DFT results

DFT (r2SCAN) gives AsFeTa [Pnma, #62] (no spin) a bulk elastic modulus of 248 GPa.
DFT (r2SCAN) predicts that AgTi2 [I4/mmm, #139] has a bulk elastic modulus of 121 GPa.
r2SCAN+D4 predicts that ordered Ga0.5Al0.5Te [P6_3mc, #186] has a mean atomic volume of 31.0 Å³/atom.
DFT (r2SCAN) predicts that Au2CsSb [I4_1/amd, #141] has a density of 6.89 g cm⁻³ and an atomization energy per atom of 2.89 eV per atom.
hybrid DFT (HSE06) gives Br5Re3Se2 [R3, #146] a theoretical smallest direct gap of 2.67 eV.
hybrid DFT (HSE06) predicts that As2CaZn [Imm2, #44] has a theoretical smallest direct gap of 0.64 eV.
r2SCAN linear response, mean field gives Ba3O9Tc2Ti [P6_3/mmc, #194] a mean-field T_N from linear-response exchange constants of 647 K.
DFT (r2SCAN) predicts that Al2CN2Si [P3m1, #156] has a density of 3.25 g cm⁻³ and an atomization energy per atom of 6.00 eV per atom.
r2SCAN+rVV10 gives Br6PdSe2 [P-1, #2] an enthalpy of formation of -0.24 eV per atom.
r2SCANh predicts that GeIrO4 [P-42_1m, #113] has a mean atomic volume of 9.9 Å³/atom.
DFT (r2SCAN) predicts that N6ReTaY2 [Pc, #7] has a magnetic moment per atom of 0.00 μ_B/atom.
r2SCAN+U predicts that CrGaMgO4 [P-4m2, #115] has a maximum atomic magnetic moment μ_max of 2.45 μ_B, a magnetisation μ0M of 0.00 T and an energy advantage of parallel spin alignment over the best alternative arrangement of -18 meV per magnetic atom.
the RPA on formation and cohesion (on PBEsol's orbitals) gives chalcopyrite magnesium silicon nitride an E_f (RPA) of -1.24 eV per atom and a cohesive energy in the random-phase approximation of 5.08 eV per atom.
DFT (r2SCAN) predicts that Au4LaMn2 [I4/mmm, #139] has a magnetic moment per atom of 0.00 μ_B/atom.
DFT (PBE) predicts that Al6LaSc2 [I4_1/amd, #141] has a magnetic moment per atom of 0.00 μ_B/atom.
DFT (PBE) gives CuNbS6W2 [Amm2, #38] an enthalpy of formation of -0.80 eV per atom.
hybrid DFT (HSE06) gives S4SiSr2 [P2_1, #4] a theoretical band gap of 3.98 eV. When S4SiSr2 (P21/m) is measured, the optical gap is 4.35 eV (roughly, the onset of absorption, at an unstated temperature, by diffuse reflectance, on a powder).
r2SCAN+rVV10 gives Br4CuRb [C2/c, #15] a mean atomic volume of 30.9 Å³/atom.
DFT (r2SCAN) gives Au2Yb [I4/mmm, #139] a density of 15.07 g cm⁻³, a formation energy ΔEcp relative to the most competing phases of -35 meV per atom, an atomization energy per atom of 3.78 eV per atom and a density of states at the Fermi level of 1.51 per eV per atom.
DFT (r2SCAN) predicts that CmNiOs [Imma] has a mean atomic volume of 16.9 Å³/atom.
DFT (PBE) predicts that Au2InNd [Cmcm, #63] (no spin) has an enthalpy of formation of -0.64 eV per atom.
a test of r2SCAN+U's magnetic order (no splitting calculated) predicts that Ca2Fe7O11 [C2/m] has an average altermagnetic splitting ⟨ΔE⟩ from HSE06 of 0.000 eV.
r2SCAN+U gives MnNiO4Sn [Imma, #74] a maximum atomic magnetic moment μ_max of 4.22 μ_B, a magnetisation μ0M of 0.41 T and an energy advantage of parallel spin alignment over the best alternative arrangement of -50 meV per magnetic atom.
the Wannier-Mott model (on r2SCAN's masses and permittivity) gives La2N5NbSi [Cc, #9] (remark: by the Wannier-Mott model) a theoretical exciton binding energy Eb accounted for in the optical band gap of 0.10 eV.